Simulation summary

Within DFT-PBEsol, Au<sub>3</sub>Fe<sub>3</sub>O<sub>8</sub> [#155] (-3% biaxial strain in the (0001) plane, other dimensions held) is found to have a DOS within ~0.4 eV of E<sub>F</sub> of 0.549 states/eV per atom, a DOS spin polarization near E<sub>F</sub> of -64.66 % and a maximum site-projected spin moment of 2.264 Bohr magnetons.

Within PBE+D3(BJ), Se<sub>5</sub>Te [#5] (+3% biaxial strain in the (010) plane) is found to have an energy relative to the unstrained structure of 9.614 meV per atom and a mean biaxial stress (tension positive) of 1.960 GPa.

CuPt-ordered As<sub>2</sub>GaIn [#160] was studied in vdW-DF-cx, where its volume per atom equals 26.4 A^3/atom.

Within DFT-PBEsol, ScInN2 [P4/mmm] (-0.75% uniaxial strain along [001]) (remark: without LO-TO splitting) is found to have a highest phonon wavenumber at q = 0 (without LO–TO splitting) of 521 cm^-1.

CoCu [P-6m2] (+0.8% biaxial strain in the (10-10) plane) was studied in vdW-DF, where its net magnetic moment μ equals 0.79 μB/atom.

C<sub>2</sub>Ge<sub>2</sub>HfSi<sub>3</sub> [#156] was studied in DFT (LDA), where its volume per atom equals 14.8 A^3/atom.

Within AM05, Cr<sub>2</sub>MgTe<sub>4</sub> [#227] (at 5 GPa) is found to have a maximum site-projected spin moment of 2.988 Bohr magnetons.

Within DFT (r2SCAN), NiPtSi<sub>4</sub>Ti<sub>2</sub> [#6] (+1.6% biaxial strain in the (001) plane) is found to have a DOS within ~0.2 eV of E<sub>F</sub> of 0.325 states/eV per atom.

Within DFT-PBEsol, Se<sub>3</sub>W [#221] is found to have a DOS within ~0.2 eV of E<sub>F</sub> of 0.733 states/eV per atom and an energy difference ΔE with respect to the P4/ncc phase of 311.2 meV per atom.

Experimentally, Al0.5In0.5N (alloy, wurtzite, P63mc) has an optical gap of 2.56 eV (film, sputtered on sapphire, degenerate n-type 10^20-10^21 cm-3, Burstein-Moss shifted). Within DFT-PBE, AlInN<sub>2</sub> [#166] (+2.25% uniaxial strain along [0001]) is found to have a calculated band gap E<sub>g</sub> of 1.31 eV.

Cu<sub>5</sub>Pt [#65] was studied in DFT (LDA), where its calculated band gap E<sub>g</sub> equals 0.00 eV.

Within DFT-PBEsol, MoN<sub>3</sub>NbZr [#11] (+1% uniaxial strain along [001]) is found to have a lattice parameter a of 5.134 Å, a lattice parameter b of 5.513 Å, a unit-cell edge length c of 5.208 Å, a density of 8.387 g/cm^3, a mean nearest-neighbour distance of 2.176 Å and a shortest N–neighbor distance in the first coordination shell of 2.155 Å.

Within DFT (r2SCAN), Ca<sub>2</sub>O<sub>8</sub>TeW [#82] (-1% biaxial strain in the (100) plane) (remark: doubtful) is found to have a hole eff. mass (directional harmonic avg.) of 2.939 mₑ.

Within SevenNet-0 (machine-learned potential), Br<sub>12</sub>PtRb<sub>4</sub>Zr [#164] (remark: without LO-TO splitting) is found to have a highest phonon wavenumber at q = 0 (without LO–TO splitting) of 200 cm^-1.

WMoN2 [P3m1] (P3m1 order with 6% unlike pairs) was studied in DFT (LDA), where its ΔH<sub>f</sub> equals -0.96 eV/atom.

Within AM05, TiTaC [Imma] (+2.25% biaxial strain in the (001) plane, other dimensions held) is found to have a calculated band gap E<sub>g</sub> of 0.00 eV.

As<sub>2</sub>MgSn [#160] (+3% uniaxial strain along [0001]) was studied in DFT (LDA), where its calculated band gap E<sub>g</sub> equals 0.00 eV.

Within DFT-PBEsol, BIn<sub>3</sub>P<sub>4</sub> [#215] (remark: without LO-TO splitting) is found to have a highest phonon wavenumber at q = 0 (without LO–TO splitting) of 543 cm^-1.

Within DFT-PBEsol, Li<sub>2</sub>NbO<sub>6</sub>Ta [#146] (at 2 GPa) is found to have a lattice parameter a of 5.108 Å, a unit-cell edge length c of 13.74 Å, a density of 6.157 g/cm^3, a mean nearest-neighbour distance of 1.925 Å, a shortest Nb–neighbor distance in the first coordination shell of 1.897 Å and a longest Nb bond length in the first coordination shell of 2.076 Å.

CoFeSn<sub>2</sub> [#10] was studied in DFT-PBEsol, where its ΔH<sub>f</sub> equals -0.10 eV/atom.

A nanosheet of BiI<sub>6</sub>Sb (+0.8% biaxial strain in its plane) was studied in DFT-PBEsol, where its CBM depth below vacuum equals 3.96 eV.

LaNb<sub>2</sub>O<sub>8</sub>Y [#5] (+3.38% shear strain between [001] and [010]) was studied in optB88-vdW (remark: doubtful), where its hole eff. mass (directional harmonic avg.) equals 1.775 mₑ.

In experiments on GeTe (Fm-3m), the volume is 27.27 Å³/atom (diffraction). Within DFT-PBEsol, alpha-GeTe [#160] is found to have a volume per atom of 26.1 A^3/atom.

Within revPBE, GaP<sub>2</sub>Y [#115] is found to have a calculated band gap E<sub>g</sub> of 0.35 eV.